| Compound | Symmetry | Case | measured | Theory | Remark | Result |
|---|---|---|---|---|---|---|
| Ti$_3$Ga$_4$ | Immm | +2% [100] uniaxial strain | - | MS1 | - | calculated energy band gap 0.0 eV |
| Ni$_6$Au$_2$Sn$_4$BiSb | P1 | - | - | DFT (PBEsol) | - | density of states within about 0.4 eV of the Fermi energy 0.503 states/eV per atom |
| MgAc$_2$O$_4$ | I4/mmm | - | - | SevenNet-0 (machine-learned potential) | - | C$_{44}$ 58.85 GPa; Poisson's ratio (Hill) 0.297; speed of sound (longitudinal, polycrystalline) 4.868 km s⁻¹; speed of sound (shear waves, polycrystal) 2.617 km s⁻¹; θ$_D$ from the mean sound velocity 352.7 K |
| Mn3Co4Pd | P-4m2 | - | - | r2SCAN meta-GGA | doubtful | highest spin magnetic moment among all atomic sites 3.964 μ_B |
| Mn$_2$Zn$_2$N | P4/mmm | - | - | DFT (PBEsol) | without LO-TO splitting | top zone-centre optical mode 692 cm-1 |
| C$_{23}$H$_{12}$F$_3$NO$_6$Se$_4$ | P$\bar{1}$ | - | - | HSE06+D3(BJ) | doubtful | electron band mass 5.71 m₀ |
| double perovskite LiLa$_2$TaO$_6$ | - | at 6 GPa | - | HSE06 hybrid DFT | - | longest center-to-vertex distance in the Ta coordination polyhedron 1.976 Å; change in cell volume -5.196 % |
| Pb4Po3Te | Pm-3m | - | - | HSE06 hybrid DFT | - | calculated energy band gap 0.7 eV |
| CaRu$_2$BGe$_2$ | P4/mmm | - | - | PBEsol+DMFT | - | max. long-lived d moment (PM state) 0.064 μ_B; largest unscreened (instantaneous) d-shell local moment 1.434 μ_B; mass enhancement factor 1.065 |
| IF$_5$ | Cmc2$_1$ | at 4 GPa | - | GW (G0W0@r²SCAN) | - | calculated energy band gap 8.0 eV |
| Pb$_2$Cd$_3$SnTe$_6$ | P3m1 | - | - | r2SCAN meta-GGA | - | E$_f$ -0.4 eV atom⁻¹ |
| ZnN$_6$ | P2$_1$/c | - | - | r²SCAN+D3(BJ) | - | calculated energy band gap 3.8 eV |
| Cu2GeTe3 | Immm | - | - | PET-MAD-S 1.6 (machine-learned potential) | - | cell volume per atom 22 Å3/atom |
| SrLuF$_5$ | C2/c | - | - | HSE06 hybrid DFT | - | E$_f$ -4.2 eV atom⁻¹ |
| ordered CaS$_{0.5}$Se$_{0.5}$ | I$\bar{4}$2d | - | - | PET-OMat-S (machine-learned potential) | - | bulk modulus B 36 GPa |
| Be$_2$Mg$_5$S$_4$Se$_3$ | R3m | - | - | DFT (PBEsol) | - | calculated energy band gap 2.5 eV |
| SiSeS | Pm | - | - | DFT-LDA | doubtful: it includes the strain energy of another functional's geometry | relative energy vs. the Pbcm ordering with 33% heteroatomic pairs 2.308 meV per atom |
| L10 PtFe | P4/mmm | - | net moment = 1.7 μB/atom | AM05 | not the ground state | net spin moment 0.0 μB per atom |
| Co3CuAl4 | P2/m | +2.4% uniaxial strain along [001] | - | r2SCAN meta-GGA | - | longest center-to-vertex distance in the Co coordination polyhedron 2.938 Å; mean lateral strain ε$_{lat}$ -0.472 % |
| Sr$_3$PbTi$_2$O$_9$ | P$\bar{3}$m1 | - | - | DFT (PBEsol) | - | lowest zone-center optical phonon frequency (negative if imaginary) -107.2 cm-1; threshold energy for strong absorption (10 per micrometer) 3.181 eV; reflectivity at 589 nm 19.93 %; 589 nm refractive index 2.613; imaginary refractive index (589 nm) 0.000; 193 nm refractive index 2.084 |
| FeCo$_2$Al$_4$ | I4/mmm | - | - | DFT (PBEsol) | - | E$_f$ -0.4 eV atom⁻¹ |
| Ta$_2$IrO$_6$ | P$\bar{3}$m1 | - | - | SevenNet-l3i5 (machine-learned potential) | - | cell volume per atom 11 Å3/atom |
| V$_2$WO$_8$ | P1 | P1-ordered, unlike-pair fraction 30% | - | DFT (PBEsol) | - | relative energy vs. the Cm ordering with 20% heteroatomic pairs 19.95 meV per atom |
| BaLaNaS$_3$ | Cmcm | - | - | WC | - | calculated E$_g$^dir 2.113 eV |